{"formula": "Ir₆WNb", "sg": "P6̄m2", "xc": "PBEsol", "cell parameter a [angstrom]": 5.502, "cell parameter along the c axis [angstrom]": 4.402, "ρ_calc [g/cm^3]": 20.58, "average distance from each atom to its closest neighbor [angstrom]": 2.710, "smallest first-neighbour distance of iridium [angstrom]": 2.705, "distance from Ir to its farthest first-shell neighbor [angstrom]": 2.797}
{"formula": "CuPt-type In₀.₅Ga₀.₅As", "xc": "PBEsol", "formation enthalpy [eV per atom]": -0.25}
{"formula": "β-AlGaO₃", "xc": "PBE", "hole conductivity effective mass (directional harmonic mean) [m_e]": 4.022}
{"formula": "ZnSnS₂", "sg": "P6̄m2", "xc": "rVV10", "formation enthalpy [eV per atom]": -0.56}
{"formula": "AlW₂Nb", "sg": "Fm3̄m", "xc": "LAK", "V/N [Å³ per atom]": 16.6}
{"formula": "BiMn₂CuSe₄", "sg": "Cm", "case": "uniaxial [010] strain of +2%", "xc": "PBEsol", "electron band mass [m_e]": 0.89}
{"formula": "NbVC", "sg": "P3m1", "xc": "r2SCAN", "DOS within ~0.2 eV of EF [states/eV per atom]": 0.403, "Fermi velocity averaged over the Fermi surface [10⁵ m/s]": 2.630}
{"formula": "rock-salt germanium monotelluride", "xc": "r2SCAN", "remark": "doubtful: the gap is so narrow that the bands may be crossed or inverted", "calculated E_gap [eV]": 0.05, "observed": "GeTe (amorphous): optical gap = 0.7 eV (amorphous)"}
{"formula": "Sn5C3Ge2", "sg": "R3m", "xc": "PBE", "DOS within ~0.2 eV of EF [states/eV per atom]": 0.215}
{"formula": "Pb₂Si₃CGe₄", "sg": "R3m", "case": "constrained to the Sn₂Si₃CGe₄ lattice", "xc": "PBEsol", "remark": "doubtful", "DOS within ~0.2 eV of EF [states/eV per atom]": 0.220}
{"formula": "ordered Ba₀.₅Sr₀.₅HfO₃", "sg": "P4/mmm", "xc": "PET-OMat-S (machine-learned potential)", "V/N [Å³ per atom]": 14.5}
{"formula": "AlSb", "sg": "F-43m", "xc": "MACE-MPA-0 (machine-learned potential)", "GH [GPa]": 25.01, "Young's modulus (Voigt–Reuss–Hill average) [GPa]": 64.93, "C11 [GPa]": 76.27, "C12 [GPa]": 42.36, "C44 [GPa]": 32.45, "Poisson's ratio (Voigt–Reuss–Hill average)": 0.298, "observed": "shear modulus = 32.5 GPa (isotropic average), Young's modulus = 79.4 GPa (zincblende, isotropic polycrystal average), C11 = 87.69 GPa (single crystal, 298 K), C12 = 44.2 GPa (300 K), C44 = 41.6 GPa (300 K), Poisson's ratio = 0.26 (polycrystal, 298 K)"}
{"formula": "ordered Ge₂.₅Sn₀.₅N₄", "sg": "I4̄", "xc": "PBEsol", "V/N [Å³ per atom]": 11.9}
{"formula": "Ga₂InN₃", "sg": "P3m1", "xc": "GFN1-xTB (tight binding)", "V/N [Å³ per atom]": 14.2}
{"formula": "nickel germanide", "sg": "P6₃/mmc", "xc": "PBEsol", "V/N [Å³ per atom]": 13.6, "observed": "NiGe (Pnma): volume = 13.40 Å³/atom (diffraction)"}
{"formula": "ordered MgS₀.₈Se₀.₂", "sg": "Imm2", "xc": "TPSS", "remark": "doubtful: it includes the strain energy of another functional's geometry", "formation enthalpy [eV per atom]": -1.46}
{"formula": "nickel", "xc": "optB86b-vdW", "C12 [GPa]": 170.3, "C44 [GPa]": 133.8, "maximum site-projected spin moment [μ_B]": 0.644, "Poisson's ratio (Voigt–Reuss–Hill average)": 0.301, "longitudinal wave speed cL in a polycrystal [km s⁻¹]": 6.072, "polycrystalline transverse sound velocity [km s⁻¹]": 3.242, "observed": "C12 = 147 GPa (cubic, single crystal, 298 K), C44 = 118.5 GPa (single crystal, magnetically saturated), ordered moment = 0.6 μB (for Ni, reduced to saturation at 0 K), Poisson's ratio = 0.31 (293 K), longitudinal speed of sound = 6.04 km/s (polycrystal, 295 K), transverse speed of sound = 3000 m/s, or 3 km/s (298 K)"}
{"formula": "ZrSi₂O₆", "sg": "C222", "case": "uniaxial [010] strain of -1%", "xc": "HSE06@PBE", "calculated E_gap [eV]": 6.78}
{"formula": "cubic ZrO2", "sg": "Fm-3m", "xc": "r2SCAN", "calculated E_gap [eV]": 3.82, "observed": "band gap = 5.8 eV (cubic fluorite, indirect)"}
{"formula": "Co₂FeO₄", "sg": "Imma", "xc": "PBE+U", "maximum site-projected spin moment [μ_B]": 4.270}
{"formula": "O2-LCO", "sg": "P6₃mc", "case": "-2.25% (0001) biaxial strain, out-of-plane dimension fixed", "xc": "HSE06", "calculated lowest direct bandgap [eV]": 4.258}
{"formula": "Ca2CdGe", "sg": "Fmmm", "xc": "vdW-DF-cx", "remark": "doubtful: it includes the strain energy of another functional's geometry", "formation enthalpy [eV per atom]": -0.51}
{"formula": "Ba₃GeS₄", "sg": "Pm3̄m", "xc": "optB88-vdW", "V/N [Å³ per atom]": 31.2}
{"formula": "Ni4Au3Ag2Sn3", "sg": "P-3m1", "xc": "MACE-MPA-0 (machine-learned potential)", "GH [GPa]": 16.88, "Young's modulus (Voigt–Reuss–Hill average) [GPa]": 48.20, "C11 [GPa]": 177.7, "C12 [GPa]": 105.4, "C13 [GPa]": 89.64, "C33 [GPa]": 116.8}
{"formula": "ordered GeS₁.₂₅Te₀.₂₅Se₀.₅", "sg": "Cm", "xc": "LDA", "DOS within ~0.4 eV of EF [states/eV per atom]": 0.294}
{"formula": "CrBaSb₂", "sg": "I4/mmm", "case": "uniaxial [001] strain of -2.25%", "xc": "PBE", "DOS within ~0.2 eV of EF [states/eV per atom]": 0.752, "maximum site-projected spin moment [μ_B]": 3.853}
{"formula": "Al₂TaTi", "sg": "Pmmm", "xc": "PBE", "formation enthalpy [eV per atom]": -0.33}
{"formula": "gallium(III) nitride", "xc": "PBEsol", "cell parameter a [angstrom]": 3.183, "cell parameter along the c axis [angstrom]": 5.185, "ρ_calc [g/cm^3]": 6.113, "average distance from each atom to its closest neighbor [angstrom]": 1.946, "smallest first-neighbour distance of gallium [angstrom]": 1.946, "distance from Ga to its farthest first-shell neighbor [angstrom]": 1.953, "observed": "a = 3.19, c = 5.189 Å, density = 6.1 g/cm³ (wurtzite, 300 K)"}
{"formula": "AlW", "sg": "P4/mmm", "case": "constrained to the TiAl lattice", "xc": "r2SCAN", "C44 [GPa]": 91.45}
{"formula": "GeSSe", "case": "two-dimensional (2D) nanosheet, constrained to the SnSSe lattice", "xc": "PBEsol", "average distance from each atom to its closest neighbor [angstrom]": 2.541, "thickness between the outermost atoms [angstrom]": 2.758, "⟨dNN⟩ (Ge site, 6-fold coordination) [angstrom]": 2.553}
{"formula": "InGaN2", "sg": "P3m1", "xc": "PBEsol", "C33 [GPa]": 308.7, "C44 [GPa]": 59.84, "Poisson's ratio (Voigt–Reuss–Hill average)": 0.300, "Vickers hardness HV from an empirical formula [GPa]": 10.76, "longitudinal wave speed cL in a polycrystal [km s⁻¹]": 6.153, "polycrystalline transverse sound velocity [km s⁻¹]": 3.288}
{"formula": "ordered Sn₀.₁₂₅Ge₀.₇₅Si₀.₁₂₅", "sg": "P3m1", "case": "uniaxial [0001] strain of +1.5%", "xc": "PBEsol", "mean transverse normal strain [%]": -0.255}